How well do first-principles methods describe Ba2Cu3O4Cl2 (I4/mmm)?

Lattice constant c: calculated: PBE0 14.16 Å; PBEsol 13.93 Å; HSE06 14.17 Å; r²SCAN+rVV10 13.8 Å; r²SCAN+D4 13.95 Å; B3LYP 14.59 Å; SCAN 14.11 Å; LDA 13.61 Å; revPBE 14.83 Å; optB88-vdW 13.87 Å; r2SCAN 14.15 Å; BEEF-vdW 14.46 Å; optB86b-vdW 13.8 Å; PBE 14.45 Å | expt.: 13.808 Å (diffraction); 13.824 Å (polycrystal, 298 K, XRD Rietveld refinement); 13.834 Å (single crystal, single-crystal X-ray diffraction)
Volume: calculated: PBE0 19.52 Å³/atom; PBEsol 18.93 Å³/atom; MS2 19.43 Å³/atom; r2SCAN 19.42 Å³/atom; r²SCAN+D4 19.12 Å³/atom; RPBE 21.32 Å³/atom; HSE06+D3 18.33 Å³/atom; HSEsol 18.73 Å³/atom; SevenNet-0 (machine-learned potential) 20.28 Å³/atom; HSE06 19.54 Å³/atom; PBE 20.17 Å³/atom; revPBE+D3 19.06 Å³/atom; LDA 18.1 Å³/atom; vdW-DF2 21.08 Å³/atom | expt.: 19.10 Å³/atom (diffraction)
Lattice constant a: calculated: BEEF-vdW 5.591 Å; PBE 5.542 Å; PBEsol 5.467 Å; LAK 5.56 Å; LDA 5.41 Å; r²SCAN+rVV10 5.49 Å; revPBE 5.585 Å; vdW-DF-cx 5.51 Å; HSE06 5.508 Å; RPBE 5.601 Å; BLYP 5.605 Å; r²SCAN+U 5.514 Å; r2SCAN 5.494 Å; PBE0 5.507 Å | expt.: 5.517 Å (diffraction); 5.519 Å (single crystal, single-crystal X-ray diffraction); 5.514 Å (polycrystal, 298 K, XRD Rietveld refinement)